{"compound": "ScSi2NbO8", "space_group": "I-4m2", "system": "+1.2% biaxial strain in the (001) plane", "method": "PBE", "lattice constant a [Å]": 6.629, "lattice constant c [Å]": 5.924, "density [g/cm³]": 4.109, "mean distance to the nearest neighbour [Å]": 1.727, "shortest distance from Nb to its first shell of neighbours [Å]": 2.087, "longest distance from Nb to its first shell of neighbours [Å]": 2.184}
{"compound": "Ni2PI", "space_group": "No. 166", "method": "MACE-MPA-0 (machine-learned potential)", "remark": "doubtful: it relaxed to a cell whose proportions differ from the given one's by over 8%", "elastic constant C11 [GPa]": 113.6, "elastic constant C12 [GPa]": 66.91, "elastic constant C13 [GPa]": 31.48, "elastic constant C33 [GPa]": 40.98, "elastic constant C44 [GPa]": -10.68}
{"compound": "PbGeCSi", "space_group": "P3m1", "method": "PET-OMAD-S (machine-learned potential)", "bulk modulus [GPa]": 79}
{"compound": "InBr", "space_group": "No. 221", "method": "PBE", "density [g/cm³]": 5.067, "mean distance to the nearest neighbour [Å]": 3.461, "lattice constant a [Å]": 3.996, "mean distance from the In site to its 8 nearest neighbours [Å]": 3.461, "measured": "InBr (Cmcm): density 4.98 g/cm³"}
{"compound": "Li4NiPdAs4", "space_group": "C2/m", "method": "rSCAN", "density of states within about 0.2 eV of the Fermi level [states/eV per atom]": 0.171}
{"compound": "RuZrSr2O6", "space_group": "No. 25", "method": "PBE", "density [g/cm³]": 5.676, "mean distance to the nearest neighbour [Å]": 2.176, "lattice constant a [Å]": 4.083, "lattice constant b [Å]": 8.135, "lattice constant c [Å]": 4.083, "mean distance from the Ru site to its 5 nearest neighbours [Å]": 2.015}
{"compound": "CuAu-ordered InCuS2", "system": "uniaxially strained by +1% along [100]", "method": "HSE03", "theoretical smallest direct gap [eV]": 0.891, "measured": "unstrained InCuS2 (tetragonal, I-42d): band gap 1.5 eV (direct)"}
{"compound": "NbTaLi2O6", "space_group": "No. 148", "system": "+0.8% (0001) biaxial strain", "method": "HSE06@PBE", "theoretical band gap [eV]": 4.80}
{"compound": "OsSnSe", "space_group": "Pmn21", "method": "vdW-DF-cx", "bulk modulus [GPa]": 129}
{"compound": "CuNi", "space_group": "No. 123", "system": "using the AuCu cell parameters", "method": "PBE", "density of states within about 0.2 eV of the Fermi level [states/eV per atom]": 1.585, "mean Fermi velocity [10⁵ m/s]": 2.131, "spin polarisation near the Fermi level [%]": -69.91, "shear modulus (Hill average) [GPa]": 17.96, "Young's modulus (Hill average) [GPa]": 43.36, "elastic constant C11 [GPa]": 39.05, "measured": "Cu0.5Ni0.5 (alloy, Fm-3m): Young's modulus 200 GPa (film, homogeneous annealed foil, (111) texture, in-plane, microtensile test)"}
{"compound": "AlInSb2", "space_group": "No. 160", "method": "PBEsol", "mean electron effective mass [m_e]": 0.03}
{"compound": "WMgSr2O6", "space_group": "No. 87", "system": "-2.4% (001) biaxial strain", "method": "PBE", "theoretical smallest direct gap [eV]": 3.144, "measured": "unstrained WMgSr2O6 (I4/m): optical gap 3.6 eV (at room temperature, from the onset of optical absorption)"}
{"compound": "PtSr2O2S2", "space_group": "No. 44", "system": "uniaxially strained by +0.5% along [001]", "method": "PBE", "remark": "doubtful", "density of states within about 0.2 eV of the Fermi level [states/eV per atom]": 0.123}
{"compound": "SbMoN", "space_group": "No. 129", "method": "PBEsol", "remark": "doubtful", "resistivity times mean free path, ρλ (along c) [10⁻¹⁶ Ω m²]": 169.2}
{"compound": "CrH2", "space_group": "Fm-3m", "method": "r2SCAN", "remark": "not the ground state; doubtful", "volume [Å³/atom]": 6.9}
{"compound": "Co21Ho5B4", "space_group": "No. 191", "method": "PBE", "lattice constant a [Å]": 4.971, "lattice constant c [Å]": 17.59}
{"compound": "GeSiO4", "space_group": "No. 109", "system": "uniaxially strained by -1% along [110]", "method": "PBEsol", "volume [Å³/atom]": 8.6}
{"compound": "VLiO2", "space_group": "No. 166", "system": "uniaxially strained by -1% along [0001]", "method": "PET-OMAD-S (machine-learned potential)", "volume [Å³/atom]": 8.1}
{"compound": "BaLi4N2", "space_group": "No. 141", "system": "+0.5% (110) biaxial strain", "method": "PBE+D3(BJ)", "energy relative to the unstrained cell [meV/atom]": 0.213, "mean in-plane stress, positive in tension [GPa]": 0.452}
{"compound": "BaSr2Ru3O9", "space_group": "Cmmm", "method": "TPSS", "theoretical band gap [eV]": 0.00}
{"compound": "NbScN2Cl2", "space_group": "No. 187", "method": "PBEsol", "volume [Å³/atom]": 16.7}
{"compound": "epsilon-FeSi", "space_group": "No. 198", "system": "+1% biaxial strain in (111), no Poisson relaxation", "method": "PBE", "mean distance to the nearest neighbour [Å]": 2.288, "shortest distance from Si to its first shell of neighbours [Å]": 2.277, "longest distance from Si to its first shell of neighbours [Å]": 2.789}
{"compound": "cubic ZrBaO3", "space_group": "No. 221", "system": "uniaxially strained by -2% along [111]", "method": "LDA", "volume [Å³/atom]": 14.2, "measured": "unstrained ZrBaO3 (Pm-3m): volume 14.73 Å³/atom (diffraction)"}
{"compound": "BiIn", "space_group": "No. 71", "method": "PBEsol", "density of states within about 0.2 eV of the Fermi level [states/eV per atom]": 0.442, "mean Fermi velocity [10⁵ m/s]": 11.53}
{"compound": "SnCdSe2", "space_group": "No. 99", "method": "PBEsol", "density of states within about 0.2 eV of the Fermi level [states/eV per atom]": 0.219, "mean Fermi velocity [10⁵ m/s]": 4.427}
{"compound": "ZrHf2GeO8", "space_group": "No. 111", "method": "PBE", "formation energy [eV/atom]": -3.05}
{"compound": "CsAlSiO4", "space_group": "Pna21", "method": "PBEsol", "theoretical band gap [eV]": 4.68}
{"compound": "SnAgF6", "space_group": "No. 2", "method": "LDA", "volume [Å³/atom]": 13.4, "measured": "volume 14.73 Å³/atom (diffraction)"}
{"compound": "Hg4CdS5", "space_group": "No. 160", "method": "Stillinger-Weber (force field)", "bulk modulus [GPa]": 67}
{"compound": "TaWMo2Se8", "space_group": "Cm", "system": "+2.25% uniaxial strain along [010], other dimensions held", "method": "GFN1-xTB (tight binding)", "density of states within about 0.4 eV of the Fermi level [states/eV per atom]": 0.310, "energy relative to the unstrained cell [meV/atom]": 4.460, "uniaxial stress, positive in tension [GPa]": 3.123}
{"compound": "Ti5CN4", "space_group": "No. 12", "system": "-2% (001) biaxial strain", "method": "MACE-MPA-0 (machine-learned potential)", "volume [Å³/atom]": 9.3}
{"compound": "Rh9Mo", "space_group": "No. 187", "method": "GFN1-xTB (tight binding)", "volume [Å³/atom]": 14.9}